First-principles data

6H-ZnS (space group P63mc)
functional: PBE+D3(BJ)+U
average electron effective mass: 0.18 m₀
measured: ZnS (phase not stated): electron mass 0.28 m_e (300 K)

Mg$_{6}$As$_{3}$Bi (space group R$\bar{3}$m)
functional: WC
remark: doubtful: it includes the strain energy of another functional's geometry
formation energy per atom: -0.37 eV atom⁻¹

CuFe2Sn2 (space group Pmma)
functional: DFT (PBE)
cell length a: 5.227 angstrom
lattice parameter b: 4.349 angstrom
lattice constant c: 7.222 angstrom

zinc-blende CdTe (space group F$\bar{4}$3m), +0.5% (110) biaxial strain
functional: DFT (PBE)
E$_{strained}$ − E$_{unstrained}$: 0.354 meV/atom
mean in-plane stress σ$_{∥}$ (positive = tensile): 0.312 GPa

delta′-NbN (space group P6$_{3}$/mmc)
functional: DFT (PBEsol)
V/N: 10.6 A^3/atom
measured: volume 10.55 Å³/atom (diffraction)

ordered Sn$_{0.25}$Ge$_{0.5}$Si$_{0.25}$ (space group Cm), R3m ordering, 75% unlike pairs
functional: DFT (PBE)
V/N: 25.9 A^3/atom

CuAu-ordered In$_{0.5}$Ga$_{0.5}$Sb
functional: DFT (r2SCAN)
remark: doubtful
single-crystal elastic constant C44: 32.35 GPa
ν$_{VRH}$: 0.262
empirically predicted hardness H$_{V}$: 3.803 GPa
longitudinal wave speed c$_{L}$ in a polycrystal: 3.747 km s⁻¹
transverse elastic wave velocity in the polycrystal: 2.128 km s⁻¹
Debye temperature derived from elastic moduli: 222.0 K

HfZrCN (space group R3m), -1.5% (0001) biaxial strain
functional: DFT (PBEsol)
DOS near E$_{F}$ (about ±0.2 eV): 0.242 states/eV per atom
mean magnitude of the group velocity on the Fermi surface: 8.484 10⁵ m/s
E$_{strained}$ − E$_{unstrained}$: 9.550 meV/atom
mean in-plane stress σ$_{∥}$ (positive = tensile): -8.565 GPa

ordered In$_{0.75}$Ga$_{0.25}$S (space group I$\bar{4}$2m)
functional: DFT-LDA
remark: without LO-TO splitting
maximum zone-center phonon frequency (no LO-TO splitting): 360 cm-1

h-BN (space group P6$_{3}$/mmc)
functional: rev-vdW-DF2
G$_{VRH}$: 92.79 GPa
E$_{VRH}$: 227.6 GPa
single-crystal elastic constant C11: 882.4 GPa
single-crystal elastic constant C12: 200.8 GPa
single-crystal elastic constant C13: -2.82 GPa
measured: Young's modulus 84.83 GPa (α, ceramic, 298 K, hot-pressed, parallel to pressing direction), C11 788 GPa (hexagonal layered, Brillouin scattering), C12 169 GPa (single crystal, 300 K); BN (cubic, F-43m): shear modulus 409 GPa (isotropic average)

NaCrAsO$_{4}$ (space group P$\bar{1}$)
functional: PBE+U
highest spin magnetic moment among all atomic sites: 3.720 μ_B

Ge$_{3}$N$_{4}$ (space group P31c)
functional: DFT (PBEsol)
remark: without LO-TO splitting
maximum zone-center phonon frequency (no LO-TO splitting): 876 cm-1
measured: Ge3N4 (Fd-3m): highest zone-centre phonon 856 cm⁻¹ (powder, Raman spectroscopy)

Li$_{2}$TaNbO$_{6}$ (space group C2/c)
functional: DFT (PBEsol)
average electron effective mass: 1.67 m₀

La$_{2}$FeAlO$_{6}$ (space group Fm$\bar{3}$m)
functional: DFT-LDA
DOS near E$_{F}$ (about ±0.2 eV): 0.432 states/eV per atom
spin polarization near the Fermi level: -99.97 %
highest spin magnetic moment among all atomic sites: 0.802 μ_B

GaAl$_{4}$As$_{4}$Sb (space group R3m), -2.4% (0001) biaxial strain
functional: GFN1-xTB (tight binding)
V/N: 22.2 A^3/atom

ferroelectric LiTaO3 (space group R3c), -1.5% uniaxial strain along [11-20]
functional: DFT (PBE)
V/N: 10.7 A^3/atom
measured: unstrained LiTaO3 (R3c): volume 10.56 Å³/atom (diffraction)

BiMn$_{2}$SbO$_{6}$ (space group R3), +1.5% (0001) biaxial strain
functional: DFT (PBEsol)
cell length a: 5.602 angstrom
lattice constant c: 13.55 angstrom
mass per unit volume: 7.255 g/cm³
⟨d$_{NN}$⟩: 2.028 angstrom
d$_{min}$(O–first shell): 1.952 angstrom
longest O bond length in the first coordination shell: 2.133 angstrom

ordered GeS$_{0.5}$Te$_{0.5}$ (space group Cm), -2% (100) biaxial strain
functional: DFT (PBEsol)
harmonic average of the effective mass of holes over crystal directions: 0.376 m₀
E$_{strained}$ − E$_{unstrained}$: 6.058 meV/atom
mean in-plane stress σ$_{∥}$ (positive = tensile): -2.160 GPa

GeBi$_{2}$Sb$_{2}$Se$_{7}$ (space group P3m1)
functional: rev-vdW-DF2
V/N: 27.1 A^3/atom

Ru2HgSi (space group P4/mmm), +2.4% uniaxial strain along [110]
functional: DFT (PBEsol)
V/N: 14.6 A^3/atom

Sc$_{2}$InGaN$_{4}$ (space group P3m1)
functional: DFT (PBE)
calculated electronic band gap: 1.32 eV

CuBiSeCl$_{2}$ (space group Cmcm), keeping the CuBiSCl$_{2}$ lattice
functional: r2SCAN+D3(BJ)
⟨d$_{NN}$⟩: 2.580 angstrom
average distance from the Se site to its 2 nearest neighbors: 2.283 angstrom

211 MAX phase Nb$_{2}$AlC, +0.75% (0001) biaxial strain
functional: DFT (PBE)
(0001) out-of-plane strain: -0.590 %

PbNb2O6 (space group R3), -1% biaxial strain in the (0001) plane
functional: HSE06@PBE
calculated electronic band gap: 4.58 eV